MoAs (P63/mmc) (on the lattice of MoP) was studied in DFT (PBEsol), where its mean NN distance equals 2.438 Å and its average nearest-neighbor distance at the 6-coordinate As site equals 2.441 Å.

AgSb₃ (Pm-3m) was studied in PBE+D3, where its calculated energy gap equals 0.00 eV.

WSSe (P-6m2) (+2.4% biaxial strain in (0001), no Poisson relaxation) was studied in PBE+D3(BJ), where its mean NN distance equals 2.478 Å, its shortest Se–neighbor distance in the first coordination shell equals 2.537 Å and its maximum distance from Se to its first-shell neighbors equals 2.544 Å.

Within r2SCAN meta-GGA, ZrN (Fm-3m) (at the lattice parameters of NbN) is found to have a density of states within about 0.2 eV of the Fermi energy of 0.286 states/eV per atom and an average band velocity magnitude at EF of 11.46 10⁵ m/s.

Within PBE+D3(BJ), SnSSe (P-3m1) is found to have a formation energy per atom of -0.45 eV atom⁻¹.

Within DFT (PBE), YAl3O6 (C2/m) is found to have an a-axis length of 10.78 Å, a b of 3.286 Å, a c of 6.934 Å, a mass per unit volume of 3.781 g/cm^3, a mean NN distance of 1.845 Å and a conventional unit cell angle β of 108.1 °.

WC (P63/mmc) (at 10 GPa) was studied in DFT (PBE), where its volume per atom equals 10.3 Å³ per atom. Experimentally, WC (P-6m2) at ambient pressure has a volume of 10.32 Å³/atom (diffraction).

Within DFT (PBE), ordered AlSb₀.₇₅As₀.₂₅ (P-43m) (remark: without LO-TO splitting) is found to have a highest-frequency Γ mode without LO–TO splitting of 342 cm⁻¹.